1. rock-salt BaSe (No. 225): HSE06@PBE theoretical min. direct gap 2.940 eV; vs experiment: smallest direct gap = 3.66 eV (NaCl structure, 2 K, at X)
2. In2Os2O7 (Fd-3m): r2SCAN ΔEf -1.4 eV per atom
3. HfVO₄ (No. 166): TPSS magnetic moment per atom 0.2 μB per atom
4. CeAsO (No. 129): MACE-MPA-0 (machine-learned potential) elastic constant C44 54.49 GPa, polycrystalline Poisson's ratio ν (Hill average) 0.220, polycrystalline P-wave velocity 4.830 km s⁻¹, vt (polycrystal) 2.893 km s⁻¹, Debye temperature from elastic constants 365.8 K
5. ordered InSe₀.₅S₀.₅, two-dimensional crystal: PBE+D4 directionally averaged hole effective mass (harmonic mean) 4.913 m₀
6. Hf₄ZrC₂N₃ (No. 44), (001)-plane biaxial strain: -1.5%: PBE density of electronic states g(E) within roughly 0.2 eV on either side of the Fermi level 0.238 states/eV per atom, strain energy 9.787 meV/atom, average in-plane normal stress (+ tensile, − compressive) -8.609 GPa
7. Ti₃AlSi₂ (No. 194): r2SCAN (remark: doubtful: it includes the strain energy of another functional's geometry) ΔEf -0.3 eV per atom
8. Ta2W3NbC6 (Cm): PET-OMat-S (machine-learned potential) minimum optical phonon frequency ω_min at the Γ point (imaginary modes negative) 121.3 cm⁻¹
9. FeBC (No. 186): LAK magnetic moment per atom 1.0 μB per atom
10. Al₄P₂AsSb (No. 25): PBEsol directionally averaged hole effective mass (harmonic mean) 0.365 m₀
11. rock-salt SiC, (001)-plane biaxial strain: +3%: PBEsol (remark: without LO-TO splitting) ω_max(Γ) 572 cm⁻¹; vs experiment: unstrained SiC (3-layer polytype, F-43m): highest zone-centre phonon = 795 cm⁻¹ (Raman)
12. ordered Hf₀.₅Zr₀.₅Se₂, two-dimensional crystal: WC CBM depth below vacuum 5.2 eV
13. ordered Cd₀.₈Zn₀.₂Te (No. 44), (001)-plane biaxial strain: -1%: HSE06@PBE theoretical band gap 1.4 eV; vs experiment: Cd0.8Zn0.2Te (alloy, F-43m): optical gap = 1.57 eV (300 K, transmission cut-on energy, optical transmission)
14. cubic Cs₂ZrI₆, (001)-plane biaxial strain: -1.6%: PBE0@PBE theoretical band gap 3.5 eV
15. SnCdS₂ (No. 99), pressure: 2 GPa: vdW-DF (remark: doubtful) density of electronic states g(E) within roughly 0.4 eV on either side of the Fermi level 0.151 states/eV per atom
16. GaAl2B3N6 (P3m1), +4.5% shear strain between [11-20] and [1-100]: mBJ directionally averaged hole effective mass (harmonic mean) 0.795 m₀